Compound  Space group  Case  Method  Result  lab value
ZnCdMg$_2$O$_4$  No. 156  (0001) plane strained biaxially by +2.4%  evGW@r2SCAN  calculated smallest direct gap 2.949 eV  -
δ-oxovanadium(V) phosphate  -  -  DD-r2SCANH  calculated smallest direct gap 4.568 eV  -
AlCd$_2$CuTe$_4$  No. 121  -  r²SCAN  calculated smallest direct gap 1.310 eV  -
TlInCdGeTe4  I222  -  TASK  calculated smallest direct gap 0.786 eV  -
Cs2InH5  P4/mmm  +1% uniaxial strain along [110]  HSE06  calculated smallest direct gap 2.910 eV; harmonic mean of the directional hole effective masses 0.795 m0; E(ε) − E(0) 0.068 meV/atom; uniaxial stress σ (positive in tension) 0.150 GPa  -
SiGe  P-4m2  -  optB88-vdW  calculated smallest direct gap 0.583 eV  -
PbCu$_2$GeS$_2$Se$_2$  No. 5  using the Cu$_2$CdGeS$_2$Se$_2$ cell parameters  HSE12  calculated smallest direct gap 2.280 eV  -
PdFeTi$_2$Sb$_2$  No. 122  at a pressure of 2.5 GPa  HSE06  calculated smallest direct gap 1.366 eV  -
AlH3  R-3c  at 10 GPa  LDA  calculated smallest direct gap 3.198 eV  AlH3 (R-3c) at ambient pressure: optical gap 3.72 eV (powder, UV-vis diffuse reflectance absorption edge)
xenon (Xe)  No. 229  -  revPBE0  calculated smallest direct gap 8.353 eV  Xe (solid, Fm-3m): band gap 9.33 eV
TaYN$_2$O  No. 12  -  HSE06  calculated smallest direct gap 1.667 eV  TaYN2O (alloy, Pnma): band gap 2.1 eV (diffuse reflectance)
Li$_4$Rb$_3$KTe$_4$  No. 107  (001) plane strained biaxially by -1.5%  HISS  calculated smallest direct gap 3.471 eV  -
MnSe  P-3m1  +2% biaxial strain in the (0001) plane  HSE06  calculated smallest direct gap 2.726 eV; largest atomic spin magnetic moment 4.444 μ_B; median optical transition energy 6.286 eV  MnSe (F-43m): band gap 3.4 eV (film)
palmierite-type Ba3Nb2O8  R-3m  +1% biaxial strain in the (0001) plane, other dimensions held  GGA-PBEsol  calculated smallest direct gap 4.632 eV  -
Cd$_3$Zn$_2$SeTe$_4$  No. 8  -  evGW0@r2SCAN  calculated smallest direct gap 1.841 eV  -
caesium hexachlorotantalate (CsTaCl$_6$)  No. 216  -  WC  calculated smallest direct gap 2.901 eV  -
Hg$_6$MgTe$_7$  No. 160  -  SOGGA11-X  calculated smallest direct gap 1.485 eV  -
ScKSe$_2$  No. 127  -  DD-r2SCANH  calculated smallest direct gap 1.929 eV  -
Sn3SiO8  C222  -  HSE06  calculated smallest direct gap 3.633 eV; harmonic mean of the directional hole effective masses 2.946 m0; Hill shear modulus 69.95 GPa; aggregate Young's modulus Y (VRH) 186.5 GPa; Poisson's ratio (Hill) 0.333; longitudinal sound speed in the polycrystalline material 6.928 km s⁻¹  -
C$_{18}$H$_{16}$N$_2$O$_4$  No. 2  -  HISS  calculated smallest direct gap 3.869 eV; harmonic mean of the directional hole effective masses 2.997 m0  -
AlGa$_2$N$_3$  No. 156  (0001) plane strained biaxially by -1%  evGW0@r2SCAN  calculated smallest direct gap 4.255 eV  AlGa2N3 (alloy, P63mc): band gap 4.09 eV (film, photoluminescence peak)
Al$_4$Ga$_3$InN$_8$  No. 156  +0.75% strain applied along the [0001] axis  HSE06  calculated smallest direct gap 2.541 eV; harmonic mean of the directional hole effective masses 0.799 m0; E(ε) − E(0) 0.720 meV/atom; uniaxial stress σ (positive in tension) 2.653 GPa  -
BaCsI$_3$  No. 63  -  evGW@r2SCAN  calculated smallest direct gap 6.695 eV  -
SnSi3O8  Immm  -1.5% uniaxial strain along [100]  HSE06@PBE  calculated smallest direct gap 5.875 eV  -
Cd3SnSi2O8  C2/m  -  HSE06  calculated smallest direct gap 2.865 eV; median optical transition energy 8.994 eV  -
C6H5NO3  P21/m  at 1 GPa  r2SCAN0  calculated smallest direct gap 4.870 eV  -
Ba2ZnBi2  Ibam  -2.4% uniaxial strain along [010]  HSE06  calculated smallest direct gap 0.822 eV; E(ε) − E(0) 4.538 meV/atom; uniaxial stress σ (positive in tension) -1.608 GPa  -
C$_9$H$_{10}$As$_2$  No. 4  -  HSE06+D3  calculated smallest direct gap 4.211 eV; harmonic mean of the directional hole effective masses 4.540 m0  -
ScHf2NbO8  I-4m2  -  BLYP  calculated smallest direct gap 2.639 eV  -
Pb$_5$Mg$_2$S$_5$Se$_2$  No. 8  -  HSE06  calculated smallest direct gap 1.327 eV; median optical transition energy 3.974 eV  -
Ga$_4$BP$_5$  No. 160  at a pressure of 6 GPa  HSE06  calculated smallest direct gap 1.533 eV; harmonic mean of the directional hole effective masses 0.246 m0  -
PbTlGeO$_3$F  No. 187  at a pressure of 10 GPa  SCAN0  calculated smallest direct gap 4.639 eV  -